- Mn3AuZn [No. 107]: DFT-r2SCAN computed band gap 0.0 eV
- Ge2SeBr2 [No. 31]: G0W0 with spin-orbit coupling computed band gap 1.6 eV
- GeF3 [No. 14]: DD-r2SCANH with spin-orbit coupling computed band gap 8.3 eV
- Y4PdIn12 [No. 229]: DFT-r2SCAN computed band gap 0.0 eV
- KNa2CuO2 [No. 107]: DD-r2SCANH with spin-orbit coupling computed band gap 4.9 eV
- InSn3Ge4 [No. 215]: DFT-r2SCAN computed band gap 0.0 eV
- beta-Si3N4 [P63/m]: DFT-HSE06 computed band gap 5.8 eV; vs experiment: Si3N4 (amorphous): band gap 5.0 eV (298 K)
- ferroelectric NaNO2: GW (G0W0 from r2SCAN) computed band gap 7.1 eV; vs experiment: optical gap 3.22 eV (77 K, optical absorption onset)
- K2MnAsCl [No. 129]: r2SCAN+rVV10 computed band gap 1.1 eV
- Pb2MgUO6 [R3]: DFT-HSE06 computed band gap 2.8 eV
- CsLuO2 [No. 194]: DFT-HSE06 computed band gap 4.0 eV
- rhombohedral Zn3B7O13Cl boracite: r2SCAN+rVV10 computed band gap 5.5 eV
- CsTaO3 [P4mm]: DFT-HSE06 computed band gap 3.9 eV
- LiTaO2 [P63/mmc]: DFT-HSE06 computed band gap 2.7 eV
- Hg3BrF5 [Cm]: DFT-HSE06 computed band gap 1.8 eV
- GeS [No. 12]: r2SCAN+rVV10 computed band gap 0.9 eV; vs experiment: GeS (orthorhombic layered, Pnma): band gap 1.69 eV (80 K, optical absorption)